Calculated properties

When Cl6Cs2Sn (Fm-3m) is measured, the volume is 30.97 Å³/atom (diffraction). PBE predicts that vacancy-ordered double perovskite Cl6Cs2Sn has a volume of 35.0 Å³ per atom.
r2SCAN predicts that N2Se2VW (P4/mmm) has a magnetic moment of 0.28 μB per atom.
PBE predicts that TlCu7O4 (P2/m) has a calculated smallest direct gap of 0.778 eV.
PBE+D3 predicts that In6SSe5 (Cm) has an electron effective mass of 0.08 electron masses.
PBE gives beta-brass (CuZn) (at 10 GPa) (remark: without LO-TO splitting) a highest zone-center phonon of 228 cm⁻¹.
EAM (force field) gives Al2Cu (P4/mmm) (remark: without LO-TO splitting) a highest zone-center phonon of 328 cm⁻¹.
PBEsol gives ordered Hg0.5Mg0.5Se (P63mc) an elastic constant C33 of 76.49 GPa, an elastic constant C44 of 11.48 GPa, a Poisson's ratio (Hill average) of 0.369, a longitudinal speed of sound in a polycrystal of 3.427 km/s, a transverse speed of sound in a polycrystal of 1.561 km/s and an elastic Debye temperature of 173.4 K.
rVV10 gives FeNbTe2Se2 (P-6m2) a calculated band gap of 0.00 eV.
r2SCAN gives Mn3NiO8Si2 (Imma) a largest spin moment on one atom of 4.550 μB.
PW91 gives Pb3Se2Te (P-3m1) (-0.75% biaxial strain in the (0001) plane) (remark: without LO-TO splitting) a highest zone-center phonon of 140 cm⁻¹.
PBE predicts that Li5PS4Cl2 (Amm2) (-0.75% uniaxial strain along [010]) has a calculated smallest direct gap of 2.745 eV.
PBE+U gives Mg2Gd3Ni6 (Im-3m) a largest spin moment on one atom of 6.970 μB.
r2SCAN predicts that Mo3P (I-42m) (-1.2% biaxial strain in the (001) plane) has a density of states within about 0.4 eV of the Fermi level of 0.651 states/eV per atom, an energy relative to the unstrained cell of 6.067 meV/atom and a mean in-plane stress, positive in tension of -5.527 GPa.
PET-OMAD-S (machine-learned potential) gives rocksalt InN a shear modulus (Hill average) of 99.45 GPa, a Young's modulus (Hill average) of 250.2 GPa, an elastic constant C11 of 270.4 GPa, an elastic constant C12 of 123.4 GPa, an elastic constant C44 of 121.8 GPa and a Poisson's ratio (Hill average) of 0.258.
Experimentally, O2Ta (I41/a) has a volume of 11.31 Å³/atom (diffraction). PBE gives rutile O2Ta (P42/mnm) a volume of 11.9 Å³ per atom.
MACE-MPA-0 (machine-learned potential) predicts that ordered Hf0.5Zr0.5 (P-6m2) has a formation energy of 0.00 eV per atom.
PBE+D3(BJ) predicts that AlTe4V (P-6m2) has a density of states within about 0.2 eV of the Fermi level of 0.574 states/eV per atom, a spin polarisation near the Fermi level of -30.60 % and a largest spin moment on one atom of 0.922 μB.
PBE gives layered perovskite O4RuSr2 (I4/mmm) (-2.4% biaxial strain in the (001) plane) a strain normal to the (001) plane of 1.479 %.
PET-OMat-S (machine-learned potential) gives HfTiO4 (Pc) a volume of 11.0 Å³ per atom.
GFN1-xTB (tight binding) gives ordered Hf0.25Ti0.75O2 (C222) (at 12 GPa) (remark: doubtful) a hole mass (harmonic mean over directions) of 2.271 m_e.
PET-OMAD-S (machine-learned potential) gives AgAuLi2Sn2 (P-6m2) (-2% biaxial strain in the (0001) plane) an energy relative to the unstrained cell of 8.779 meV/atom and a mean in-plane stress, positive in tension of -3.892 GPa.
PBE gives CrKSe2 (R-3m) (+1.5% biaxial strain in the (0001) plane, other dimensions held) a mean distance to the nearest neighbour of 2.783 Å, a shortest distance from Se to its first shell of neighbours of 2.611 Å and a longest distance from Se to its first shell of neighbours of 2.611 Å.
SevenNet-0 (machine-learned potential) gives ordered Ge0.625Si0.375 (Cm) (-2% uniaxial strain along [010]) an energy relative to the unstrained cell of 2.131 meV/atom and a uniaxial stress, positive in tension of -1.511 GPa.
r2SCAN gives Pb2TiSnO6 (Pmm2) a calculated smallest direct gap of 2.394 eV.
HSE06@PBE predicts that HfO6Zr2 (I4/mmm) (at 4.5 GPa) has a calculated smallest direct gap of 5.596 eV.
PBE predicts that HfPtSi2 (Pmn21) (+3% biaxial strain in the (100) plane) has a density of states within about 0.2 eV of the Fermi level of 0.280 states/eV per atom, an energy relative to the unstrained cell of 12.86 meV/atom and a mean in-plane stress, positive in tension of 1.800 GPa.
LDA predicts that CGe2 (P-3m1) (on the lattice of Si2C) has a density of states within about 0.2 eV of the Fermi level of 0.280 states/eV per atom.
PBEsol predicts that AlAsGaSb (P3m1) has a lattice constant a of 4.160 Å, a lattice constant c of 6.865 Å, a density of 4.734 g/cm³, a mean distance to the nearest neighbour of 2.516 Å, a shortest distance from Al to its first shell of neighbours of 2.513 Å and a longest distance from Al to its first shell of neighbours of 2.670 Å.
SevenNet-l3i5 (machine-learned potential) predicts that N4Ti2WZr (P-3m1) (+2.25% shear strain between [1-100] and [11-20]) has an energy relative to the unstrained cell of 1.885 meV/atom and a shear stress of 2.474 GPa.
optB88-vdW gives AgBr2In (P-3m1) (+4.5% biaxial strain in the (0001) plane, other dimensions held) an energy relative to the unstrained cell of 23.96 meV/atom and a mean in-plane stress, positive in tension of 2.639 GPa.
As measured, GaTe0.5Se0.5 (alloy, monoclinic, C2/m) has a band gap of 1.8 eV (nanostructure, photoluminescence). PBEsol+D3(BJ) predicts that Ga2TeSe (P-6m2) (-1.6% uniaxial strain along [1-100]) has a calculated band gap of 0.18 eV.
Measurements on unstrained MgTe (P63mc) find a volume of 32.42 Å³/atom (diffraction). r2SCAN predicts that MgTe (Fm-3m) (+1.5% biaxial strain in the (001) plane) has a volume of 26.9 Å³ per atom.